First-principles data

hexagonal InLiO2 [P6_3/mmc], at the lattice parameters of YLiO2 by r2SCAN (remark: doubtful) => reciprocal of the direction-averaged inverse hole effective mass 2.078 mₑ
C18H18Cl2N2O2 [P-1] by rVV10 => volume 9.7 Å^3/atom; vs expt.: volume 10.47 Å³/atom (295 K, diffraction)
orthorhombic FeCuGe [Cmcm] by HSE06 => density of states within about 0.4 eV of the Fermi energy 0.260 states/eV per atom, maximum local spin moment 3.023 μB
cubic CuVO3 [Im-3], (111) plane strained biaxially by -0.8% by PBEsol+DMFT => largest local d moment surviving at long times in the paramagnet 0.634 μB, largest unscreened (instantaneous) d-shell local moment 1.536 μB, mass enhancement factor 3.141
cubic SnO2 [Fd-3m] by r2SCAN => length of lattice vector a 8.944 angstrom, crystallographic density Dx 5.596 g cm⁻³, ⟨dNN⟩ 2.100 angstrom, shortest Sn–neighbor distance in the first coordination shell 2.100 angstrom, longest Sn bond length in the first coordination shell 2.100 angstrom; vs expt.: SnO2 (tetragonal, P42/mnm): density 6.85 g/cm³ (298 K)
monoclinic NaLiMgZrSe4 [P2/m], -1.5% [100] uniaxial strain by revPBE0 => calculated electronic band gap 2.01 eV
CaH2Se2 [P-3m1] by MS1 (remark: doubtful: it includes the strain energy of another functional's geometry) => E_f -0.83 eV/atom
tetragonal HfZrSiO6 [I4mm], at the lattice parameters of HfZrTiO6 by r2SCAN => ⟨dNN⟩ 2.137 angstrom, mean Si-site bond distance (CN = 8) 2.105 angstrom
cubic PdTe [F-43m] by PBEsol => density of states within about 0.2 eV of the Fermi energy 0.790 states/eV per atom, G_VRH 2.46 GPa, E_Hill 7.31 GPa, relative energy vs. the P63/mmc polymorph 269.7 meV/atom, Poisson's ratio (Voigt–Reuss–Hill average) 0.485, longitudinal sound velocity vl (polycrystalline) 3.374 km s⁻¹
tetragonal YSbS [P4/nmm] by r2SCAN => volume 23.9 Å^3/atom
triclinic C4H5N3O2 [P1] by HSE06+D3(BJ) (remark: without LO-TO splitting) => highest-frequency Γ mode without LO–TO splitting 3265 cm⁻¹
α-NbPt3, (100) plane strained biaxially by +1% by WC => density of states within about 0.2 eV of the Fermi energy 0.603 states/eV per atom
6R-TaSe2 [R3m], at a pressure of 4.5 GPa by HSE06+D3(BJ) => calculated electronic band gap 0.00 eV; vs expt.: TaSe2 (phase not stated) at ambient pressure: band gap 0 eV (a metal, no gap)
tetragonal Rb2ZrClBr5 [I4mm] by PET-OMAD-S (machine-learned potential) => E_f -1.80 eV/atom
Y4SnPTe2 [Imma], C2/m order with 46% unlike pairs by LDA (remark: doubtful: it includes the strain energy of another functional's geometry) => E_f -1.35 eV/atom
LiN3 [R-3m], +2.25% shear strain between [0001] and [1-100] by PBEsol (remark: without LO-TO splitting) => highest-frequency Γ mode without LO–TO splitting 2276 cm⁻¹; vs expt.: unstrained LiN3 (C2/m): highest zone-centre phonon 2092 cm⁻¹ (infrared-active asymmetric azide stretch)
orthorhombic In6PSb5 [Pmmm] by r2SCAN => refractive index at 193 nm 0.394
C2N2S4 [P21/c] by N12 => calculated electronic band gap 2.77 eV
Rb2MnFeC6N6 [Fm-3m] by r2SCAN => crystallographic density Dx 2.542 g cm⁻³, ⟨dNN⟩ 1.595 angstrom, length of lattice vector a 10.46 angstrom, mean Rb-site bond distance (CN = 24) 3.747 angstrom
cubic MnGe [Pm-3m] by PBEsol (remark: doubtful: the cell is unstable against strain in DFT) => G_VRH 40.49 GPa, E_Hill 113.4 GPa, C11 277.8 GPa, C12 144.4 GPa, C44 28.64 GPa, Poisson's ratio (Voigt–Reuss–Hill average) 0.400
hexagonal Y3Pt2Ag3 [P-62m] by PBEsol => E_f -0.73 eV/atom
rhombohedral Sc2AsTe [R-3m], uniaxial strain ∥ [11-20]: +3%, transverse dimensions constant by r2SCAN => ⟨dNN⟩ 2.779 angstrom, shortest Sc–neighbor distance in the first coordination shell 2.708 angstrom, longest Sc bond length in the first coordination shell 3.037 angstrom
Fe7Ni2 [P-3m1] by PBEsol+SOC => density of states within about 0.2 eV of the Fermi energy 1.162 states/eV per atom, maximum local spin moment 2.608 μB, maximum magnitude of the site-projected orbital moment 0.060 μB
tetragonal NpIr2Ge2 [I4/mmm] by HSE06 => density of states within about 0.2 eV of the Fermi energy 0.295 states/eV per atom, spin polarization near EF 12.90 %, maximum local spin moment 3.812 μB